First-principles data

- monoclinic Al1 O4 Ta1 (space group C2/c): DFT (PBEsol) relative energy vs. the P-4m2 polymorph -152.0 meV atom⁻¹
- trigonal C1 Ge1 Si4 (space group P3m1): PET-MAD-S 1.6 (machine-learned potential) bulk modulus K 105 GPa
- orthorhombic O4 Si1 Sn1 (space group Cmmm): CHGNet 0.3.0 (machine-learned potential) mean atomic volume 10.2 A^3/atom
- 2H-AgGaO2 (space group P63/mmc): GW (G0W0 from PBE) calculated lowest direct band-gap energy E_dir 3.432 eV; vs experiment: AgGaO2 (Pna21): band gap 2.19 eV (powder)
- 2H-MoTe2 (space group P63/mmc), at 1 GPa: rev-vdW-DF2 conduction-band effective mass 0.47 m_e
- tetragonal Al1 Bi2 Co1 O6 (space group P4/mmm): MACE-MPA-0 (machine-learned potential) G_VRH 84.72 GPa, polycrystalline Young's modulus (Hill) 212.0 GPa, stiffness matrix element C11 262.4 GPa, stiffness matrix element C12 65.57 GPa, stiffness matrix element C13 95.11 GPa, stiffness matrix element C33 242.7 GPa
- Pt2Ni2SiGe3 (space group Pm): MACE-MPA-0 (machine-learned potential) G_VRH 51.16 GPa, polycrystalline Young's modulus (Hill) 136.2 GPa
- orthorhombic Co3 Ni1 Si8 (space group Cmmm), +4.5% axial strain in the [100] direction: LAK electronic DOS in a window of about ±0.4 eV centered on the Fermi energy 0.258 states/eV per atom
- double perovskite Ba2CaMoO6: DFT (PBE) lattice parameter along the a axis 8.456 Å, ρ_calc 5.567 g/cm³, mean nearest-neighbour distance 2.183 Å, shortest Ba–neighbor distance in the first coordination shell 2.995 Å, maximum first-shell bond length around barium 2.995 Å; vs experiment: a = 8.38 Å
- monoclinic Nb1 O8 Ru2 W1 (space group P2/m): DFT (PBE) electronic DOS in a window of about ±0.4 eV centered on the Fermi energy 0.579 states/eV per atom
- hexagonal N3 Ta1 W2 (space group P-6m2): DFT (PBE) bulk modulus K 364 GPa
- monoclinic Al2 As3 In2 N1 (space group Pm): DFT-LDA ρ_calc 5.254 g/cm³, mean nearest-neighbour distance 2.249 Å, lattice parameter along the a axis 5.413 Å, unit cell dimension b 3.801 Å, unit-cell parameter c 8.023 Å, lattice parameter β (conventional cell) 90.72 degrees